Benchmark for RbNiBr3 (P63/mmc)

Lattice constant c. Calculations give 6.31 Å with PBE. Experiment gives 6.208 Å (diffraction).

Curie-Weiss temperature. Calculations give -47 K with r²SCAN+U+rVV10. In the lab it is -156 K and -155 K.

Lattice constant a. Calculations give 7.489 Å with PBE. Measurements give 7.268 Å (diffraction).